DFT results

[r2SCAN] monoclinic hafnium oxide, Ba-Ba pair (Ba_Hf–Ba_Hf): metastable (0/-) CTL above the VBM = 1.35 eV, metastable (3-/4-) CTL above the VBM = 1.10 eV
[r2SCAN] hexagonal La2O3 (space group P-3m1), N on O's site next to interstitial H (remark: the host may rearrange around N_O–H_i(+6); N_O–H_i(+6) may not be converged; the host may rearrange around N_O(+5); N_O(+5) may not be converged): complex binding energy (energy cost of separating the pair) for N_O⁵⁺ + Hᵢ⁺ -> (N_O–Hᵢ)⁶⁺ = -0.41 eV
[r2SCAN] (210)-oriented YPtZn surface (space group Pnma, no. 62), top layer Pt, then Y: isotropic part of the surface stress tensor (positive for tension) = 1.0 N/m
[r2SCAN+rVV10 with HSE06 band edges] MgBeSn₂As₄ (space group I4̄, no. 82), Mg-site Al (Al_Mg): (+/0) CTL above the VBM = 1.26 eV, (+/0) CTL below the CBM = 0.01 eV
[r2SCAN with HSE06 band edges] LiSi2N3 (space group Cmc21), Si vacancy: emission FWHM at 300 K for electron capture in charge state -3 = 0.66 eV
[r2SCAN with HSE06 band edges] Na₈Si₇O₁₈ (space group R3̄m, no. 166), O monovacancy (V_O), site 18h at 0.08 0.92 0.09 (remark: The perfect crystal gains by a distortion that a defect or a carrier set off in another calculation, so it is probably unstable at 0 K, and these numbers are for the undistorted form): number of singly occupied orbitals in the +2 charge state = 0.00, number of singly occupied orbitals in the +1 charge state = 1, number of singly occupied orbitals in the 0 charge state = 0.00, number of singly occupied orbitals in the -1 charge state = 1
[HSE06] (112̄0)-oriented 2H-barium manganite surface (space group P6₃/mmc, no. 194), top layer O, then BaMnO, from the bulk band edges: valence band maximum below the vacuum level = 7.0 eV
[HSE06] theta-alumina, N-vacancy pair (N_O–V_Al) (remark: N_O–v_Al(-4) may not be converged; N_O–v_Al can rearrange into a lower defect; v_Al(-3) may not be converged): complex binding energy (energy cost of separating the pair) for N_O⁻ + V_Al³⁻ -> (N_O–V_Al)⁴⁻ = -1.31 eV
[r2SCAN with HSE06 band edges] YAgSe₂ (space group P2₁2₁2₁, no. 19), native Y interstitial (Yᵢ) (remark: further charges may be stable; From another starting structure this defect rearranged the whole cell, so a lower form exists, its energies are upper limits, and its levels may be wrong): number of singly occupied orbitals in the +3 charge state = 0.00, number of singly occupied orbitals in the +2 charge state = 1, number of singly occupied orbitals in the +1 charge state = 0.00, number of singly occupied orbitals in the 0 charge state = 1
[HSE06] (100)-oriented Ba₂Ca₂Bi₂O surface (space group I4/mmm, no. 139), top layer Ba₂Ca₂Bi₂O, then Ba₂Ca₂Bi₂O, from the bulk band edges: valence band maximum below the vacuum level = 3.5 eV
[HSE06] BaSm2CoO5 (space group Immm), (011) surface, ending in half a plane of Ba over O, from the bulk band edges (remark: 4f levels left out): E_vac − E_CBM = 0.2 eV
[HSE06] Tl₂SiS₃ (space group P1̄, no. 2), S monovacancy (V_S), site 2i at 0.13 0.51 0.23 (remark: further charges may be stable): (2+/0) CTL above the VBM = 0.89 eV, (2+/0) CTL below the CBM = 1.75 eV, (0/2-) CTL above the VBM = 2.51 eV, (0/2-) CTL below the CBM = 0.13 eV
[r2SCAN] (010)-oriented Ni₇PtSi₈ surface (space group P1̄, no. 2), top layer Ni, then Si, Ni and Si: electron work function = 4.8 eV
[r2SCAN+rVV10 with HSE06 band edges] CuIn₃P₂Te₂ (space group P4̄m2, no. 115), H interstitial (Hᵢ), in the growth that favours it most: ΔH_f (E_F = E_VBM + E_g/2) = 1.71 eV
[r2SCAN+rVV10] Sr2ZrTe4 (space group Pbam), (011) surface, ending in Te over Sr: surface energy per unit area = 0.5 J m-2
[CCSD(T) embedded in RPA+] bixbyite indium oxide, Coᵢ diffusion, triply positive (remark: At the highest saddle the closed shell isn't the lowest electronic state; If the spin changes on the way, to 2 unpaired electrons, the barrier in r2SCAN in the smaller cell could be as low as 1.27 eV; If the spin changes on the way, to 4 unpaired electrons, the barrier in r2SCAN could be as low as 1.04 eV; If the spin changes on the way, to 4 unpaired electrons, the barrier in HSE06 could be as low as 0.83 eV; this method missed its lab check): 3D migration barrier = 1.91 eV
[r2SCAN with HSE06 band edges] CuMg2GaS4 (space group I-42m), N on S's site (remark: further charges may be stable): emission FWHM at 300 K for electron capture in charge state 0 = 0.33 eV
[r2SCAN with HSE06 band edges] Ba₂P₂TeO₉ (space group P1̄, no. 2), Te on the Ba site (Te_Ba), site 2i at 0.37 0.81 0.42, in the growth that favours it most: ΔH_f (E_F = E_VBM + E_g/2) = 1.58 eV
[r2SCAN with HSE06 band edges] La₂O₂(SO₄) (lanthanum oxysulfate) (space group C2/c, no. 15), Li interstitial (Liᵢ), in the growth that favours it most (remark: further charges may be stable): ΔH_f (E_F = E_VBM + E_g/2) = 1.83 eV
[r2SCAN] (112̄)-oriented BaGe(AsO₄)₂ surface (space group C2/m, no. 12), top layer O, then O, O, O and BaGeAs₂, from the bulk band edges: valence band maximum below the vacuum level = 8.1 eV
[HSE06] LuBi₃O₆ (space group R3̄, no. 148), O-site F (F_O), site 18f at 0.02 0.17 0.87 (remark: further charges may be stable): (+/-) CTL above the VBM = 2.86 eV, (+/-) CTL below the CBM = 0.59 eV
[HSE06] Mg₂CdO₃ (space group P3̄m1, no. 164), Cd monovacancy (V_Cd) (remark: further charges may be stable): (2+/-) CTL above the VBM = 0.68 eV, (2+/-) CTL below the CBM = 2.96 eV, (-/2-) CTL above the VBM = 0.77 eV, (-/2-) CTL below the CBM = 2.87 eV
[r2SCAN with HSE06 band edges] BaSb₂B₂O₇ (space group R32, no. 155), O-site F (F_O), site 3b at 0 0 0.5 (remark: further charges may be stable): number of singly occupied orbitals in the +1 charge state = 0.00, number of singly occupied orbitals in the 0 charge state = 1
[r2SCAN with HSE06 band edges] MgBeO₂ (space group Pna2₁, no. 33), O-site Cl (Cl_O), site 4a at 0.11 0.15 0.43, in the growth that favours it most: ΔE_f(q = +1) with the Fermi energy at the VBM = -2.93 eV, ΔE_f(q = 0) with the Fermi energy at the VBM = 3.50 eV
[r2SCAN] (101)-oriented LaRuGe₃ surface (space group I4mm, no. 107), top layer a half-occupied layer of La, then Ge: electron work function = 3.2 eV
[r2SCAN] GaAs (gallium arsenide), Be-Si pair (Be_Ga–Si_Ga): complex binding energy (energy cost of separating the pair) for Be_Ga⁻ + Si_Ga⁺ -> (Be_Ga–Si_Ga)⁰ = 0.27 eV
[r2SCAN] (101)-oriented CrTaF₆ surface (space group I4/mmm, no. 139), top layer 2 F, then F and, on the other side, top layer Cr, then 2 F: averaged surface energy E_surf = 0.35 J m-2, average isotropic surface stress (positive = tensile) = 0.4 N/m
[r2SCAN] Zn₃(AsO₄)₂ (zinc arsenate) (space group P2₁/c, no. 14): cell volume per atom = 13 Å^3/atom [lab value: volume 13.25 Å³/atom (diffraction)]
[r2SCAN] ThReB4 (space group Cmmm), (110) surface, ending in 2 B over Th: electron work function = 3.8 eV
[r2SCAN+rVV10 with HSE06 band edges] W₃Te₂Se₄ (space group P6̄m2, no. 187), W-site Cr (Cr_W), site 1a at 0 0 0, in the growth that favours it most (remark: further charges may be stable): ΔE_f(q = +2) with the Fermi energy at the VBM = 0.99 eV, ΔE_f(q = +1) with the Fermi energy at the VBM = 0.73 eV, ΔE_f(q = 0) with the Fermi energy at the VBM = 0.97 eV, ΔE_f(q = -1) with the Fermi energy at the VBM = 1.84 eV, ΔE_f(q = -2) with the Fermi energy at the VBM = 3.38 eV
[r2SCAN] SrPtSi (space group P2₁3, no. 198), neutral Sr monovacancy (V_Sr), Sr-rich: unrelaxed defect formation energy = 3.58 eV, ΔM_tot = 0.0 μB
[r2SCAN with HSE06 band edges] ferroelectric lithium niobate (space group R3c, no. 161), Nb-site Fe (Fe_Nb) (remark: further charges may be stable): emission FWHM at 300 K for electron capture in charge state 0 = 0.71 eV